First-principles data

HfMn2AsP in P4/mmm, #123, superlattice, 1/1 stacking; r²SCAN; density 9.514 g/cm³; mean distance to the nearest neighbour 2.363 Å; lattice constant a 3.890 Å; lattice constant c 9.097 Å; mean distance from P to its 5 nearest neighbours 2.212 Å; mean distance from As to its 5 nearest neighbours 2.304 Å
Mo4Fe in I4/m, #87; SevenNet-l3i5 (machine-learned potential); volume 15.0 Å³/atom
BaSrAg4Al2 in Amm2, #38, superlattice, 1/1 stacking; WC; density of states within about 0.4 eV of the Fermi level 0.564 states/eV per atom
ScCu4Sn in F-43m, #216; PET-OMat-S (machine-learned potential); formation energy -0.21 eV/atom
Li2LaYCu4P4 in P-3m1, #164, superlattice, 1/1 stacking; HSEsol; calculated band gap 0.00 eV
Mg2Cd2SSe3 in Cm; PET-OMAD-S (machine-learned potential); shear modulus (Hill average) 13.98 GPa; Young's modulus (Hill average) 38.37 GPa; Poisson's ratio (Hill average) 0.372; longitudinal speed of sound in a polycrystal 3.998 km/s; transverse speed of sound in a polycrystal 1.805 km/s; elastic Debye temperature 203.9 K
LaSc3P4 in Cmmm; PBEsol; density of states within about 0.4 eV of the Fermi level 0.168 states/eV per atom
CrFeNi8 in P4/m, #83, superlattice, 1/1 stacking; MEAM (force field); volume 11.1 Å³/atom
Ag2ScInS4 in P2221, 2 + 2 superlattice; PET-MAD-S 1.6 (machine-learned potential); bulk modulus 54 GPa
Zr4CuAs in P4/mcc, #124; r²SCAN; formation energy -0.55 eV/atom
Mg3ZnS4 in P-43m, #215; HSE06; lattice constant a 5.599 Å; density 2.521 g/cm³; mean distance to the nearest neighbour 2.399 Å; mean distance from S to its 4 nearest neighbours 2.425 Å
Zn2HfSnO6 in R3, #146, superlattice, 1/1 stacking; PBEsol; electron effective mass 0.29 m_e
Cu6InSn in P4/mmm, #123, superlattice, 1/1 stacking; r²SCAN; volume 13.9 Å³/atom
W2B in I4/mcm; r²SCAN+SOC; formation energy -0.26 eV/atom [experimental value: formation enthalpy -87 kJ/mol (single crystal)]
Ti3Si in Pmmn, #59; PBEsol; volume 15.1 Å³/atom
orthorhombic TiNiSi in Pnma, #62; PBEsol; density of states within about 0.4 eV of the Fermi level 0.528 states/eV per atom
hcp yttrium in P63/mmc, #194; r²SCAN; volume 33.5 Å³/atom [experimental value: volume 33.18 Å³/atom (diffraction)]
La2Y2GePTe2 in Cmmm, #65, superlattice, 3/3 stacking; PBEsol; formation energy -1.34 eV/atom
NbPd4 in I4/m; TPSS; calculated band gap 0.00 eV
Ge4SPoTe2 in Fmm2, #42; SCAN0 (remark: doubtful); calculated band gap 1.14 eV
LuIrAl2 in Cmcm, #63; r²SCAN; volume 18.2 Å³/atom
CaBrCl (calcium bromide chloride) in P-421m, #113, superlattice, 2/2 stacking; HSE06@PBE; calculated band gap 6.28 eV
Ir3Ge2 in P-3m1, #164; r²SCAN; density of states within about 0.4 eV of the Fermi level 0.234 states/eV per atom
HfZrNi2Cu2Al2 in P-3m1, #164, superlattice, 2/2 stacking; PBEsol; volume 14.5 Å³/atom
Hg2SnGeAs4 in I-4, #82; HSE06; calculated band gap 0.00 eV
HfTiInGa in P4mm; PET-OMat-S (machine-learned potential); bulk modulus 100 GPa
ZrSnS2TeSe in Pm, 1 + 1 superlattice; r²SCAN+D3(BJ); mean distance from Se to its 3 nearest neighbours 2.715 Å; mean distance from Te to its 3 nearest neighbours 2.935 Å
SrCaMgH6 in P-3m1, 2 + 2 superlattice; PBEsol; elastic constant C33 104.0 GPa; elastic constant C44 45.61 GPa; Poisson's ratio (Hill average) 0.177; longitudinal speed of sound in a polycrystal 6.336 km/s; transverse speed of sound in a polycrystal 3.971 km/s; elastic Debye temperature 587.5 K
Ta4WRu3 in P4/mmm, #123; HSE06; formation energy -0.43 eV/atom
YPt2Ga2 in P4/nmm, #129; WC; density of states within about 0.4 eV of the Fermi level 0.504 states/eV per atom
HfGeO4 in I41/a; r²SCAN; electron effective mass 0.78 m_e
Li2Se2AsPS2 in Pm, #6, superlattice, 3/3 stacking; PBEsol; mean distance from As to its nearest neighbour 2.199 Å; mean distance from P to its nearest neighbour 2.071 Å